Simulation summary

CdI2-type Cl2Ti | RPBE | spin moment of Ti 1.35 μB
chalcopyrite CuFeS2 | LAK | energy of formation -0.63 eV/atom; vs expt.: formation enthalpy = -190.4 kJ/mol (tetragonal, 298 K)
OTeTh (P4/nmm) | LDA | lattice constant a 4.079 Å | lattice constant c 7.433 Å; vs expt.: a = 4.117, c = 7.529 Å (100 K, diffraction)
Cr2O12S3 (R-3) | r²SCAN | lattice constant a 8.126 Å | lattice constant c 22.069 Å; vs expt.: a = 8.124, c = 21.944 Å (diffraction)
NaCl-type NTb | MS2 | volume 14.7 Å³/atom; vs expt.: volume = 15.01 Å³/atom (diffraction)
antifluorite BBe2 | r2SCANh | lattice constant a 4.566 Å; vs expt.: a = 4.67 Å (cubic)
C4CdK2N4 (Fd-3m) | rev-vdW-DF2 | elastic constant C33 21.4 GPa | elastic constant C44 2.1 GPa | elastic constant C66 2.1 GPa
europium iron garnet (Eu3Fe5O12) | r2SCAN+D3 | elastic constant C33 259 GPa | elastic constant C44 68.8 GPa | elastic constant C66 68.8 GPa; vs expt.: C44 = 76.2 GPa (garnet, single crystal, 300 K)
gahnite (Al2O4Zn) | r2SCAN+rVV10 | cohesive energy 5.89 eV per atom
monoclinic CuMnO2 | B3LYP | bulk modulus 105 GPa; vs expt.: bulk modulus = 116 GPa (monoclinic distorted delafossite, powder, synchrotron XRD in diamond anvil cell)
double perovskite Ba2MgWO6 (Fm-3m) | r2SCAN+rVV10 | highest phonon at Γ with LO-TO splitting 819 cm⁻¹
Sr2CuO2Br2 (I4/mmm) | LDA | lattice constant a 3.900 Å | lattice constant c 16.756 Å; vs expt.: a = 3.991, c = 17.136 Å (single crystal, single-crystal X-ray diffraction)